VRh3 [Pm-3m], +2.4% uniaxial strain along [001] / DFT (PBEsol) / atomic volume: 13.5 Å^3/atom; vs measured: unstrained VRh3 (Pm-3m): volume = 13.55 Å³/atom (diffraction)
W2Ni3Co3 [Amm2] / WC / density of states within about 0.2 eV of the Fermi energy: 0.783 states/eV per atom
B2 MnAu [Pm-3m] / RPBE / magnetization M: 0.00 μB/atom
GaS, sheet, +3.6% biaxial strain in its plane / r2SCAN+SOC / lowest q = 0 optical phonon frequency ν_opt (minus sign if imaginary): 72.86 cm^-1
Al2NP [R-3m] / LDA (VWN) / density of states within about 0.2 eV of the Fermi energy: 0.205 states/eV per atom / ⟨v_F⟩: 8.245 10⁵ m/s
rhombohedral BaTiO3, ε_[0001] = -0.8%, uniaxial / GLLB-SC / calculated minimum direct band gap: 4.510 eV; vs measured: unstrained BaTiO3 (tetragonal, P4mm): smallest direct gap = 3.13 eV (single crystal, 298 K, from k^2 extrapolation, optical absorption edge)
ordered ZrS1.5Se0.5 [Cm] / PBE+D3(BJ) / theoretical density: 4.458 g/cc / mean nearest-neighbour (NN) spacing: 2.541 Å / cell length b: 3.560 Å / unit cell dimension c: 6.168 Å / ∠(a, c) of the conventional cell: 100.0 degrees / mean bond length between the Zr site and its 6 nearest neighbours: 2.607 Å
PtNi3Ge4 [Pmc2_1], ε_[100] = +1.5%, uniaxial / DFT-LDA / unit cell dimension a: 7.008 Å / cell length b: 5.772 Å / unit cell dimension c: 5.387 Å / theoretical density: 10.09 g/cc / mean nearest-neighbour (NN) spacing: 2.340 Å / minimum first-shell coordination distance d_min of Ge: 2.313 Å
Mg3SSeTe [P3m1] / SevenNet-0 (machine-learned potential) / elastic modulus C44: 14.90 GPa / VRH Poisson's ratio: 0.319 / longitudinal acoustic velocity (polycrystalline average): 4.689 km/s / aggregate shear-wave velocity V_S: 2.419 km/s / Θ_D (elastic): 265.9 K
YFe5 [P6/mmm] / DFT-LDA / E_form: -0.07 eV/atom
Ca3NiReSe7 [I4mm] / DFT (PBE) / density of states within about 0.4 eV of the Fermi energy: 0.567 states/eV per atom
CuTaS3 [Pnma], (001) biaxial strain, ε = -2% / DFT (PBEsol) / atomic volume: 18.6 Å^3/atom; vs measured: unstrained CuTaS3 (Pnma): volume = 19.80 Å³/atom (diffraction)